Computed values

Compound  Symmetry  System  Method  Remark  Result  measured
Th2N2Se  P-3m1  (11-20) surface, 4.0 Å film  DFT (PBEsol)  -  surface energy 1.15 J/m²  -
LiTl  Pm-3m  (110) surface, 16.9 Å film  rev-vdW-DF2  doubtful: it includes the strain energy of another functional's geometry  surface energy 0.57 J/m²  -
Ca5SbP2  Fmmm, no. 69  substitutional S impurity at the P site, 1 in every 8 substituted  hybrid DFT (HSE06)  -  substitution energy -1.16 eV  -
AuNiBa6  P-31c, no. 163  -  DFT (PBEsol)  -  bulk modulus 14 GPa  -
Rh3ZrGe2  P6_3/mmc, no. 194  -  hybrid DFT (HSE06)  -  density of states within about 0.4 eV of the Fermi level 0.234 states/eV per atom  -
Ba4Ga3Ge  Pmm2  neutral Ga vacancy (site 1 of 3), 32-atom cell  DFT (r2SCAN)  -  density of states within about 0.4 eV of the Fermi level 0.774 states/eV per atom  -
(100) In6PSb5 surface  C2/m, no. 12  film thickness 12.9 Å  SG4  doubtful: it includes the strain energy of another functional's geometry  surface energy 0.55 J/m²  -
Hf2Ge  I4/mcm  Ti substituting for Hf, 1 in 16  vdW-DF2  -  density of states within about 0.4 eV of the Fermi level 0.470 states/eV per atom  -
LaLiC2O6  C2/c, no. 15  substitutional Cl impurity at the O site (site 3 of 3), 1 in every 24 substituted  SOGGA  -  net spin moment of the cell 1 μB; largest spin moment on one atom 0.324 μB  -
EuGe2-type BaSi2  -  neutral H interstitial, periodic cell with 27 atoms  hybrid DFT (HSE06)  doubtful  density of states within about 0.4 eV of the Fermi level 0.195 states/eV per atom  -
Nb3W9S16Cl2Te6  Cm  far pair  HSE06+D3(BJ)  -  density of states within about 0.4 eV of the Fermi level 0.173 states/eV per atom  -
Al2ZnPdSc4  R-3m, no. 166  neutral antisite Zn on the Sc sublattice (next to 4 Al, 3 Pd and 1 Zn), 32-atom supercell, elemental reference states  PET-MAD-S 1.6 (machine-learned potential)  -  formation energy 0.94 eV  -
SnSrS2  Pmc2_1, no. 26  substitutional Br impurity at the S site (next to 4 Sn and 2 Sr), 1 in every 16 substituted  hybrid DFT (HSE06)  doubtful: it includes the strain energy of another functional's geometry  substitution energy 0.67 eV  -
CoAsTe  P2_13, no. 198  -  DFT (r2SCAN)  -  hole mass (harmonic mean over directions) 0.333 m_e  -
ZrVTe4  -  neutral Te vacancy (next to 1 V and 2 Zr) in a sheet, 36-atom cell  DFT (PBEsol)  doubtful  work function 4.82 eV  -
Zn9CaSr2  C2/m, no. 12  neutral vacancy on the Zn sublattice (site 1 of 3), 36-atom supercell, elemental reference states  hybrid DFT (HSE06)  doubtful: it includes the strain energy of another functional's geometry  formation energy 1.14 eV  -
Au2Sn2Sb  Cmc21  -  PET-OMAD-S (machine-learned potential)  -  volume 26.2 Å³ per atom  -
Ag4Pd5Mg  P4/mmm, no. 123  -  EAM (force field)  doubtful: it relaxed to a cell whose proportions differ from the given one's by over 8%  volume 16.5 Å³ per atom  -
NiRu3La2  R-3m, no. 166  substitutional Hf impurity at the La site, 1 in every 8 substituted  DFT (PBEsol)  -  density of states within about 0.4 eV of the Fermi level 0.947 states/eV per atom  -
Rh2Cu  P-3m1  Zn substituting for Cu, 1 in 9  HSEsol  -  density of states within about 0.4 eV of the Fermi level 0.755 states/eV per atom  -
PbNi3  Pm-3m, no. 221  -  hybrid DFT (HSE06)  doubtful: the average over energy may be far from the value at the Fermi level itself, and can even change the other way  density of states within about 0.4 eV of the Fermi level 0.571 states/eV per atom  -
(010) AlLa2Si surface  Amm2, no. 38  film thickness 4.5 Å  PBEsol+SOC  doubtful  density of states within about 0.2 eV of the Fermi level 1.255 states/eV per atom  -
(100) CoRuScP2 surface  I-4m2, no. 119  film thickness 7.6 Å  hybrid DFT (HSE06)  -  density of states within about 0.2 eV of the Fermi level 0.390 states/eV per atom  -
Mg2Zn5O7  R-3m  -  SCAN0  -  calculated widest gap near the Fermi level 4.650 eV; calculated gap between filled and empty levels 4.650 eV  -
InGaZnO4  R3m  Rh substituting for In, 1 in 4  vdW-DF3-opt1  doubtful  calculated widest gap near the Fermi level 0.723 eV  undoped InGaZnO4 (R-3m): band gap 3.27 eV (powder, optical gap)
(100) NiYGe2 surface  Cmcm, no. 63  film thickness 6.1 Å  MACE-MPA-0 (machine-learned potential)  -  surface energy 1.19 J/m²  -
SrGe3  I4/mmm, no. 139  substitutional Si impurity at the Ge site (site 2 of 2), 1 in every 24 substituted  DFT (r2SCAN)  -  lattice constant a 7.699 Å; lattice constant c 12.18 Å; mean distance from the doped site to its 5 nearest neighbours 2.679 Å; change in volume per atom -0.416 %  -
InGa5As4Sb2  P3m1  neutral Ga vacancy (site 2 of 5), 36-atom cell  hybrid DFT (HSE06)  -  calculated gap between filled and empty levels 0.000 eV  -
YAg2Al  Fm-3m  (110) surface, 7.1 Å film  DFT (r2SCAN)  -  density of states within about 0.2 eV of the Fermi level 0.536 states/eV per atom  -
(10-10) Ca2SrO3 surface  P-3m1, no. 164  film thickness 9.0 Å  DFT (r2SCAN)  -  ionization energy 2.93 eV  -
GaRh5Y6  Immm, no. 71  -  DFT (PBEsol)  without LO-TO splitting  highest zone-center phonon 210 cm⁻¹  -
(100) Zr5Mg4 surface  I4/mmm, no. 139  film thickness 9.4 Å  vdW-DF3-opt1  -  density of states within about 0.2 eV of the Fermi level 1.241 states/eV per atom  -